DFT results

trigonal ordered Hf0.8Ti0.2S1.2Se0.8 (P3m1), +1% axial strain along [1-100] at fixed cross-section | CAM-B3LYP | calculated lowest direct bandgap: 3.452 eV
monoclinic ordered K1.5Rb0.5GeAs2 (Cm), +2% axial strain along [100] at fixed cross-section | r2SCAN meta-GGA (remark: doubtful) | mean electronic dielectric constant ε∞: 5.996 | mean long-wavelength refractive index: 2.449
Fr2Ga2Sb2O (C2/m) | r2SCAN meta-GGA | volume per atom: 32.1 Å³ per atom
Pb5SnS5Se (P3m1), +2.4% biaxial strain in the (0001) plane | DFT-LDA | energy difference ΔE with respect to the unstrained lattice: 7.652 meV per atom | average in-plane stress (σxx + σyy)/2 (tensile > 0): 1.957 GPa
tetragonal AgBaSn3 (I4mm) | vdW-DF | volume per atom: 32.0 Å³ per atom
SrCuIn2Ge (I4mm) | SevenNet-l3i5 (machine-learned potential) | formation energy: -0.33 eV/atom
monoclinic Mg6NbPb3Ti2 (C2/m) | r2SCAN meta-GGA | volume per atom: 20.5 Å³ per atom
zinc-blende HgSe (F-43m), +2% biaxial strain in the (110) plane | BEEF-vdW (remark: without LO-TO splitting) | highest Γ-point phonon frequency: 101 1/cm; vs lab value: unstrained HgSe (F-43m): highest zone-centre phonon 132 cm⁻¹ (far-infrared reflectivity)
KYO2 (P63/mmc) | MACE-MPA-0 (machine-learned potential) | formation energy: -2.87 eV/atom
Zr2Pt2Se7Te (P3m1) | rVV10 | volume per atom: 24.7 Å³ per atom
tetragonal ordered Ba0.25Sr0.75InN (I4mm) | HSE06 hybrid DFT | volume per atom: 21.6 Å³ per atom
CsTaOBr4 (C2) | HSE06 hybrid DFT | calculated Eg: 3.42 eV
tetragonal BeS4Zn3 (I-42m) | SG4 | elastic stiffness constant C13: 66.48 GPa | elastic stiffness constant C33: 115.3 GPa | elastic stiffness constant C44: 52.73 GPa | Poisson's ratio (Voigt–Reuss–Hill average): 0.296 | longitudinal sound velocity vl (polycrystalline): 5.893 km s⁻¹ | transverse acoustic velocity vT in polycrystalline form: 3.170 km s⁻¹
rhombohedral F6SrV (R-3m), +2% (11-20) biaxial strain | HSE06 hybrid DFT | lattice strain Δd/d0 of the (11-20) planes: -2.971 %
CdMn2SnO6 (R3), on the lattice of ZnMn2SnO6 | DFT-LDA | largest local magnetic moment (spin contribution): 3.985 μ_B
pyrite-type GeN2, +0.5% (001) biaxial strain | r2SCAN-L | calculated Eg: 2.50 eV
trigonal Br6CsMgSb (P312) | r2SCAN meta-GGA (remark: doubtful) | directionally averaged hole effective mass (harmonic mean): 7.511 m_e
orthorhombic ordered Sc0.6In0.2Ga0.2N (Imm2) | MN12-SX | calculated Eg: 2.38 eV
CuAu2AsTe4 (I-42m) | TM | volume per atom: 28.5 Å³ per atom
orthorhombic HfGeO4 (hafnium germanate) (Cmmm) | DD-PBE0 | calculated lowest direct bandgap: 3.762 eV
BaZnO2 (R-3m) | DFT-LDA | volume per atom: 21.0 Å³ per atom; vs lab value: BaZnO2 (P3121): volume 16.84 Å³/atom (diffraction)
tetragonal CaMo2O8Zn (I-4) | r2SCAN meta-GGA | electron effective mass: 1.37 m_e
rhombohedral C5N4 (R3c), at 2 gigapascals | PBEsol+D3(BJ) (remark: without LO-TO splitting) | highest Γ-point phonon frequency: 2309 1/cm
rhombohedral KNa2Sb (R3m) | r2SCAN50 | calculated lowest direct bandgap: 2.413 eV; vs lab value: KNa2Sb (Fm-3m): band gap 1.0 eV
rhombohedral AtCa2O6Rb (R-3) | r2SCAN+D3(BJ)-ATM | volume per atom: 16.6 Å³ per atom
triclinic Cd3Hg2MgSe2Te4 (P1) | HSE06 hybrid DFT | formation energy: -0.62 eV/atom
AgZnNO4 (I-4) | HSE06 hybrid DFT | calculated Eg: 3.41 eV
tetragonal CaCu3Ti2 (P4/mmm) | r2SCAN meta-GGA | magnetization M: 0.31 μB per atom
GaAsSe4 (P-42c) | TPSSh | calculated lowest direct bandgap: 1.986 eV
monoclinic N6PTaZn4 (Cm) | DFT (PBEsol) | lowest Γ-point phonon frequency excluding acoustic modes (imaginary reported as negative): 109.5 1/cm | mean electronic dielectric constant ε∞: 6.407 | mean long-wavelength refractive index: 2.531
monoclinic AlO4W (C2/m), -1% (010) biaxial strain | DFT (PBEsol) | energy difference ΔE with respect to the unstrained lattice: 3.112 meV per atom | average in-plane stress (σxx + σyy)/2 (tensile > 0): -5.103 GPa
orthorhombic Ag2GeS3 (Cmc2_1) | vdW-DF3-opt2 | volume per atom: 22.2 Å³ per atom; vs lab value: volume 22.06 Å³/atom (diffraction)